{"compound": "Zn₇Cd₈NbSi₁₆P₃₂", "space_group": "I4̄", "method": "r2SCAN", "formation energy per atom [eV atom⁻¹]": -0.30}
{"compound": "Li2V12O29", "space_group": "C2/m", "method": "r²SCAN+U", "formation energy per atom [eV atom⁻¹]": -2.34}
{"compound": "Ca₂Ge₃O₈", "space_group": "C2/m", "method": "r2SCAN", "computed band gap Eg [eV]": 3.89}
{"compound": "Hf₇HgBaO₁₆", "space_group": "R3", "system": "(21̄1̄3) surface", "method": "r2SCAN", "surface energy [J/m2]": 0.95}
{"compound": "Tb32CdPo31", "space_group": "Pm-3m", "method": "r²SCAN+rVV10", "remark": "4f moments left out", "magnetic moment per atom [μ_B/atom]": 0.00}
{"compound": "Ge₄Se₉", "space_group": "Pca2₁", "method": "r²SCAN+rVV10", "mean atomic volume [Å³/atom]": 29.2, "measured": "volume = 28.94 Å³/atom (291 K, diffraction)"}
{"compound": "Mg2ZnO3", "space_group": "P-3m1", "method": "DD-RSH-CAM with spin-orbit coupling", "computed Eg^dir − Eg (DD-RSH-CAM) [eV]": 0.16}
{"compound": "GaInAg₂S₄", "space_group": "I4̄", "system": "neutral silver monovacancy (VAg)", "method": "r²SCAN with the RPA's correction", "silver vacancy energy E_vac with the random-phase approximation (RPA) correction [eV]": 1.37}